PBE0 run on Li2BiNbO6 in R-3, rhombohedral finished: theoretical VBM–CBM gap = 3.6 eV
PBEsol run on NiIn4 in Ccce, orthorhombic finished: density of states within about 0.4 eV of the Fermi energy = 0.498 states/eV per atom
PBE0 run on ScIn2AlO6 in R3, rhombohedral, +2% strain applied along the [0001] axis finished: theoretical VBM–CBM gap = 5.0 eV
PBEsol run on TaSiC2 in R3m, rhombohedral (remark: without LO-TO splitting) finished: top zone-centre optical mode = 720 cm^-1
LDA run on hcp Co in P63/mmc (remark: doubtful) finished: mean carrier speed at the Fermi energy = 3.627 10⁵ m/s
r2SCAN run on IrPd7Ge2Si6 in Pm, monoclinic finished: formation energy = -0.5 eV per atom
PBE0@PBE run on PbSnI6 in R3, rhombohedral, +2.25% shear, axes [1-100] and [0001] (remark: doubtful: the k-points may have missed a band edge, or a crossing of bands) finished: theoretical direct band gap = 1.909 eV
LAK run on B5Sb3As2 in Imm2 finished: theoretical VBM–CBM gap = 1.1 eV
PBE+D3 run on Au3AgIn in P3m1, trigonal, (0001) in-plane biaxial strain of -2% finished: cell volume per atom = 20 Å³ per atom
PBE run on NaGaSi2O6 in C2/c, monoclinic, +1.5% strain applied along the [010] axis finished: cell length a = 9.696 Å, cell parameter along the b axis = 8.963 Å, cell parameter along the c axis = 5.331 Å, density = 3.694 g/cc, mean NN distance = 1.743 Å, distance from gallium to the closest atom in its first coordination shell = 1.952 Å; vs expt.: NaGaSi2O6 (C2/c): a = 9.555, b = 8.701, c = 5.269 Å (single crystal, 295 K, single-crystal X-ray diffraction, on the paper's own axes)
PBEsol run on WSSe, 2D form (remark: doubtful) finished: EA = 3.3 eV
PBEsol run on CoTiAl in I4mm finished: bulk modulus B_0 = 155 GPa